First-principles data

According to PBE+D3(BJ), platinum(IV) sulfide [P-3m1] has a lowest Γ-point phonon frequency excluding acoustic modes (imaginary reported as negative) of 292.1 cm^-1. At the DFT (PBE) level, SrPbHf2O6 [Pmm2] shows a density ρ of 8.525 g cm⁻³, a cell length a of 4.157 Å and a unit cell dimension c of 4.204 Å. At the DFT (PBEsol) level, SnGeSi2O8 [C2/m] shows a theoretical Eg (direct) of 2.532 eV. According to r2SCAN meta-GGA, TaMoSi2 [R-3m] has an average volume per atom of 16 Å³/atom. According to DFT (PBEsol), lanthanum metaborate [C2] has a theoretical band gap Eg of 4.8 eV. At the r2SCAN meta-GGA level, Pb3PtSe3Te [P4/mmm] shows a cell length a of 6.079 Å, a unit cell dimension c of 5.902 Å, a density ρ of 8.992 g cm⁻³ and a mean NN distance of 2.951 Å. According to DFT (PBE), HfTa3C4 [Pm-3m] has a heat of formation of -0.8 eV/atom. At the DFT (PBEsol) level, InBa2PO6 [P4/mmm] shows an average volume per atom of 13 Å³/atom. At the PET-MAD-S 1.6+D3(BJ) (machine-learned potential) level, Ba2HfPbO6 (barium hafnium lead oxide) [P4/mmm] (+1% (001) biaxial strain) shows a lowest Γ-point phonon frequency excluding acoustic modes (imaginary reported as negative) of 76.93 cm^-1. At the DFT (PBE) level, InAlO3 [Imma] (+1% biaxial strain in the (010) plane) shows a cell length a of 5.362 Å, a lattice parameter b of 7.542 Å, a unit cell dimension c of 5.160 Å, a density ρ of 6.041 g cm⁻³, a mean NN distance of 1.970 Å and a shortest bond length from O to its first coordination sphere of 1.925 Å. According to r2SCAN meta-GGA, intermetallic MgSn3 [P63/mmc] (cell parameters taken from ZnSn3) (remark: doubtful: the k-mesh, or the interpolation on it, may be too coarse) has a near-Fermi-level density of states (DOS, window half-width ≈ 0.2 eV) of 0.499 states/eV per atom. According to DFT (PBEsol), trimolybdenum phosphide [I-42m] (uniaxial [001] strain of -0.75%) has an average volume per atom of 14 Å³/atom. Measurements on unstrained Mo3P (I-42m) find a volume of 14.46 Å³/atom (173 K, diffraction).